{"compound": "PdNb2S6", "system": "sheet, +1% biaxial strain in its plane", "method": "DFT-PBEsol", "DOS near EF (about ±0.2 eV) [states/eV per atom]": 0.156, "energy relative to the unstrained structure [meV/atom]": 1.960, "mean normal membrane stress (tension positive) [N/m]": 1.138}
{"compound": "matlockite-type SrFCl", "system": "-1.2% (001) biaxial strain", "method": "DFT-PBEsol", "computed electronic band gap [eV]": 5.68}
{"compound": "rhombohedral BiFeO3", "space_group": "R3c", "system": "+1.2% (0001) biaxial strain", "method": "DFT-PBEsol", "V/N [Å^3/atom]": 12.3, "experimental value": "unstrained BiFeO3 (R3c): volume 12.47 Å³/atom (295 K, diffraction)"}
{"compound": "CaZn3O4", "space_group": "Pmm2", "method": "MACE-MPA-0+D3(BJ) (machine-learned potential)", "K0 [GPa]": 111}
{"compound": "MnBi2P2I2", "space_group": "R-3m", "system": "-0.5% (0001) biaxial strain", "method": "DFT (LDA)", "V/N [Å^3/atom]": 25.4}
{"compound": "Ga4AlPAs4", "space_group": "I-4m2", "method": "PBE+D3(BJ)", "computed minimum direct band gap [eV]": 0.985}
{"compound": "yttrium manganese phosphide (Y2Mn12P7)", "space_group": "P-6", "method": "DFT-PBE", "V/N [Å^3/atom]": 12.8}
{"compound": "PbSi2Ge3", "space_group": "Cm", "method": "DFT-PBE", "K0 [GPa]": 55}
{"compound": "Zr2Si6C5Ge3", "space_group": "P3m1", "method": "PET-MAD-S 1.6 (machine-learned potential)", "V/N [Å^3/atom]": 14.6}
{"compound": "chromium nitride (CrN)", "space_group": "P-6m2", "method": "MS2", "formation energy from the elements [eV/atom]": -0.41, "experimental value": "CrN (Fm-3m): formation enthalpy -123.1 kJ/mol (298 K)"}
{"compound": "gallium nitride (GaN)", "space_group": "Fmm2", "system": "at a pressure of 1.5 GPa", "method": "optB88-vdW", "lowest optical phonon frequency at Γ (imaginary shown as negative) [1/cm]": -49.77}
{"compound": "MoRu3 intermetallic", "space_group": "Imm2", "system": "+1.5% [001] uniaxial strain", "method": "DFT-PBEsol", "a-axis length [Å]": 2.705, "b lattice parameter [Å]": 8.582, "c-axis lattice parameter [Å]": 4.776, "ρ [g/cm^3]": 11.96, "average distance from each atom to its closest neighbor [Å]": 2.645, "minimum first-shell distance around Ru [Å]": 2.643}
{"compound": "tin tungsten oxide (SnWO5)", "space_group": "Pmc2_1", "system": "-2% [001] uniaxial strain", "method": "DFT-r2SCAN", "V/N [Å^3/atom]": 15.5}
{"compound": "K4SrSe2F2", "space_group": "P4/mmm", "system": "-1.2% [001] uniaxial strain", "method": "SevenNet-l3i5+D3(BJ) (machine-learned potential)", "V/N [Å^3/atom]": 38.0}
{"compound": "Li2TaNbO6", "space_group": "R-3", "system": "+4.5% biaxial strain in the (0001) plane", "method": "DFT (LDA)", "computed electronic band gap [eV]": 2.63}
{"compound": "SiPb", "space_group": "P63/mmc", "method": "LDA (VWN)", "DOS near EF (about ±0.2 eV) [states/eV per atom]": 0.589}
{"compound": "indium aluminum antimonide (In5AlSb6)", "space_group": "Immm", "method": "TPSS", "DOS near EF (about ±0.4 eV) [states/eV per atom]": 0.475}
{"compound": "3C-SiC", "space_group": "F-43m", "method": "GW (G₀W₀@LDA)", "computed minimum direct band gap [eV]": 5.655, "experimental value": "smallest direct gap 6.0 eV (3C, 298 K)"}
{"compound": "iron cobalt boride (Fe3CoB4)", "space_group": "Imm2", "method": "revPBE", "magnetization M [Bohr magnetons per atom]": 0.56}
{"compound": "strontium titanium niobium oxide (Sr2TiNbO6)", "space_group": "P4/mmm", "method": "DFT-PBE", "DOS near EF (about ±0.2 eV) [states/eV per atom]": 0.224}
{"compound": "lead tin ruthenium oxide (Pb3SnRu2O9)", "space_group": "P4/mmm", "system": "+4.5% (001) biaxial strain", "method": "DFT-PBEsol", "a-axis length [Å]": 4.162, "c-axis lattice parameter [Å]": 11.44, "ρ [g/cm^3]": 9.106, "average distance from each atom to its closest neighbor [Å]": 2.131, "minimum first-shell distance around O [Å]": 1.804, "longest O bond length in the first coordination shell [Å]": 2.082}
{"compound": "ordered Sn0.3Ge0.4Si0.3", "space_group": "Cm", "method": "DFT (LDA)", "V/N [Å^3/atom]": 23.9}
{"compound": "palladium nickel boride (Pd2NiB3)", "space_group": "Cmcm", "system": "+1% [010] uniaxial strain", "method": "DFT-r2SCAN", "DOS near EF (about ±0.4 eV) [states/eV per atom]": 0.292}
{"compound": "cubic SrHfO3", "space_group": "Pm-3m", "system": "at 9 GPa", "method": "BLYP", "V/N [Å^3/atom]": 13.8}
{"compound": "hafnium tantalum carbide (Hf4TaC5)", "space_group": "R-3m", "system": "+2% (10-10) biaxial strain", "method": "DFT-PBE", "computed electronic band gap [eV]": 0.00}
{"compound": "Sb", "space_group": "Pm-3m", "system": "at 1.5 GPa", "method": "DFT-r2SCAN", "V/N [Å^3/atom]": 28.7, "experimental value": "Sb (Pm-3m) at ambient pressure: volume 31.55 Å³/atom (diffraction)"}
{"compound": "ordered Li3P0.5As0.5", "space_group": "P-6m2", "system": "+1.5% (10-10) biaxial strain", "method": "AM05", "computed minimum direct band gap [eV]": 1.740}
{"compound": "bismuth antimonide (BiSb)", "space_group": "P4/mmm", "system": "Pm starting geometry", "method": "WC", "remark": "doubtful: it includes the strain energy of another functional's geometry", "formation energy from the elements [eV/atom]": 0.05}
{"compound": "LiNiO6Cl", "space_group": "P312", "method": "DFT-PBE", "a-axis length [Å]": 4.683, "c-axis lattice parameter [Å]": 4.724, "ρ [g/cm^3]": 3.648, "average distance from each atom to its closest neighbor [Å]": 1.768}
{"compound": "Co15Al4 intermetallic", "space_group": "P4/mmm", "system": "-2% (001) biaxial strain", "method": "DFT-PBEsol", "V/N [Å^3/atom]": 11.2}
{"compound": "BeCl2", "space_group": "P-3m1", "system": "-1.6% uniaxial strain along [1-100]", "method": "PBE+D3(BJ)", "remark": "doubtful", "c-axis lattice parameter [Å]": 5.761}
{"compound": "FeB-type HfSi", "system": "under +3% shear between [010] and [100]", "method": "DFT-PBEsol", "computed electronic band gap [eV]": 0.00}